First-principles data

In the lab, RbCl (Fm-3m) shows a highest zone-centre phonon of 118 cm⁻¹ (film, far-infrared transmission). Calculations on rock-salt rubidium chloride (at 0.5 gigapascals) with MS2 (remark: without LO-TO splitting) yield a highest zone-center phonon frequency of 124 cm⁻¹.
With PET-OMat-S (machine-learned potential), we obtain for 3R-calcium disilicide ((0001) plane strained biaxially by -1.2%) a lowest optical phonon at the zone centre (negative if imaginary) of 155.7 cm⁻¹.